According to WC, Ga<sub>2</sub>AlBN<sub>2</sub>As<sub>2</sub> (No. 156) has a formation energy per atom of -0.33 eV/atom. At the DFT (LDA) level, Cr<sub>3</sub>GaB<sub>4</sub> (No. 47) shows a formation energy per atom of -0.41 eV/atom. According to DFT-r2SCAN, Cs<sub>2</sub>MoNaF<sub>6</sub> (No. 225) has a formation energy per atom of -2.95 eV/atom. At the DFT-PBE level, CoGa<sub>4</sub> (No. 229) shows a formation energy per atom of -0.12 eV/atom. At the DFT-PBE level, PbLaSn<sub>2</sub>O<sub>6</sub> (No. 155) shows a formation energy per atom of -1.82 eV/atom. According to r2SCAN+rVV10, AlNbC<sub>2</sub> (No. 174) (remark: doubtful: it includes the strain energy of another functional's geometry) has a formation energy per atom of 0.37 eV/atom. At the DFT-PBEsol level, SnGe<sub>3</sub>Si<sub>2</sub>N<sub>8</sub> (No. 6) (remark: doubtful) shows a formation energy per atom of -0.42 eV/atom. According to DFT-PBE, Pd6GeSi2 (P-6) has a formation energy per atom of -0.62 eV/atom. According to PET-OMat-S (machine-learned potential), Ti<sub>2</sub>PSn (No. 194) has a formation energy per atom of -0.82 eV/atom. According to PET-OMat-S (machine-learned potential), zuktamrurite (iron diphosphide) has a formation energy per atom of -0.57 eV/atom. Experiment gives FeP2 (Pnnm) a formation enthalpy of -42 kcal/mol (298 K). At the PW91 level, monoclinic hafnium oxide (remark: doubtful: it includes the strain energy of another functional's geometry) shows a formation energy per atom of -3.54 eV/atom. Experimentally, it has a formation enthalpy of -1144.7 kJ/mol, or -3.9547 eV/atom (monoclinic, 298 K). According to DFT-PBE, Y<sub>2</sub>Sc<sub>3</sub>N<sub>5</sub> (No. 12) (remark: doubtful: it includes the strain energy of another functional's geometry) has a formation energy per atom of -1.84 eV/atom. According to rev-vdW-DF2, Sn<sub>8</sub>S<sub>7</sub>Se (No. 42) has a formation energy per atom of -0.57 eV/atom. At the PET-OMAD-S (machine-learned potential) level, Ge2SiC (Cm) shows a formation energy per atom of 0.45 eV/atom. At the DFT-PBEsol level, TaVH (Cm) shows a formation energy per atom of -0.18 eV/atom. At the DFT (LDA) level, AlB2Sb3 (P-6m2) shows a formation energy per atom of 0.54 eV/atom. At the DFT-PBE level, strontium disilicide (No. 139) shows a formation energy per atom of 0.10 eV/atom. Experiment gives SrSi2 (I41/amd) a formation enthalpy of -120.9 kJ/mol (298 K, Knudsen effusion mass spectrometry and weight loss). According to DFT-PBEsol, MgBeZn<sub>2</sub>S<sub>4</sub> (No. 160) has a formation energy per atom of -0.98 eV/atom. At the DFT (LDA) level, Mo<sub>2</sub>SSe<sub>3</sub> (No. 156) shows a formation energy per atom of -0.82 eV/atom. According to PET-OMat-S+D3(BJ) (machine-learned potential), Cs2Cd3N2Se (P6/mmm) has a formation energy per atom of 0.17 eV/atom. According to DFT (LDA), In4P2AsSb (P-42m) has a formation energy per atom of -0.16 eV/atom. At the PBE+D3(BJ) level, antimony sulfoiodide (No. 62) (started as Pna21) shows a formation energy per atom of -0.54 eV/atom. As measured, SbSI (phase not stated) has a formation enthalpy of -25.4 kcal/mol (vapour pressure measurement). According to PBE+D3, Ga2AlAs2Sb (I-4m2) (remark: doubtful: it includes the strain energy of another functional's geometry) has a formation energy per atom of -0.31 eV/atom. According to PW91, Hf<sub>2</sub>WSiO<sub>8</sub> (No. 6) (remark: doubtful: it includes the strain energy of another functional's geometry) has a formation energy per atom of -2.77 eV/atom. According to DFT (LDA), Bi2 S1 Se1 Te1 (R3m, no. 160) has a formation energy per atom of -0.30 eV/atom. At the PET-OMat-S (machine-learned potential) level, RuIr<sub>3</sub>Sn<sub>4</sub> (No. 146) shows a formation energy per atom of -0.08 eV/atom. At the DFT (LDA) level, MnFeCo3Ni3 (P-4m2) (remark: doubtful: it includes the strain energy of another functional's geometry) shows a formation energy per atom of 0.02 eV/atom. At the MACE-MPA-0 (machine-learned potential) level, Mn<sub>5</sub>HgTe<sub>6</sub> (No. 156) shows a formation energy per atom of -0.14 eV/atom. According to PET-OMat-S (machine-learned potential), HfTiB<sub>2</sub> (No. 11) has a formation energy per atom of -0.75 eV/atom. At the r2SCAN+rVV10 level, Mg4SSeTe2 (Aem2) (remark: doubtful: it includes the strain energy of another functional's geometry) shows a formation energy per atom of -1.28 eV/atom. According to revPBE+D3(BJ), Ga<sub>2</sub>SeS (No. 187) has a formation energy per atom of -0.65 eV/atom. At the PET-OMat-S (machine-learned potential) level, Al<sub>4</sub>GeSiS<sub>10</sub> (No. 31) shows a formation energy per atom of -0.73 eV/atom.